DFT results

With PET-OMAD-S (machine-learned potential), we obtain for Ca3Al2Se6 in No. 146 a mean atomic volume of 27.7 Å³/atom.
Calculations on LiMoOsIn in No. 216 with PET-MAD-S 1.6 (machine-learned potential) yield a mean atomic volume of 15.3 Å³/atom.
With DFT-LDA, we obtain for BiAlPAs in Cc a mean atomic volume of 23.8 Å³/atom.
With GGA-PBEsol, we obtain for Zr2Al in I4/mmm a mean atomic volume of 20.1 Å³/atom.
With GGA-PBEsol, we obtain for SrSbBiO6 in No. 149 ([11-20] axis strained uniaxially by +3%) a mean atomic volume of 15.3 Å³/atom.
With r2SCAN+SOC, we obtain for Al4SiGe3P4 in No. 8 a mean atomic volume of 21.2 Å³/atom.
Calculations on SrCoO6I in No. 149 with LDA+U yield a mean atomic volume of 12.7 Å³/atom.
Calculations on NbAuAl in No. 63 with r2SCAN+D3(BJ)-ATM yield a mean atomic volume of 16.6 Å³/atom.
Experimentally, CuSe2O5 (C2/c) has a volume of 13.97 Å³/atom (292 K, diffraction). Calculations on CuSe2O5 in C2/c with rVV10 (remark: not the ground state) yield a mean atomic volume of 14.1 Å³/atom.
With EAM (force field), we obtain for Zr4NiCo in No. 97 a mean atomic volume of 18.0 Å³/atom.
Calculations on AgCuCdSiTe4 in I-4 (+1% biaxial strain in the (110) plane) with SevenNet-l3i5 (machine-learned potential) yield a mean atomic volume of 30.8 Å³/atom.
With PET-MAD-S 1.6 (machine-learned potential), we obtain for Ge6S2Te3Se in No. 8 a mean atomic volume of 25.3 Å³/atom.
Calculations on Hf6N2O in No. 162 (pressure: 5 GPa) with GGA-PBEsol yield a mean atomic volume of 14.6 Å³/atom.
With MACE-MPA-0 (machine-learned potential), we obtain for Ti4Mo4C3N in I4mm a mean atomic volume of 12.2 Å³/atom.
As measured, SiC (R3m) at ambient pressure has a volume of 10.36 Å³/atom (diffraction). With HSE06+D3(BJ), we obtain for SiC in No. 65 (pressure: 6 GPa) a mean atomic volume of 13.5 Å³/atom.
Calculations on V3Re2WP6 in No. 162 with r²SCAN yield a mean atomic volume of 13.6 Å³/atom.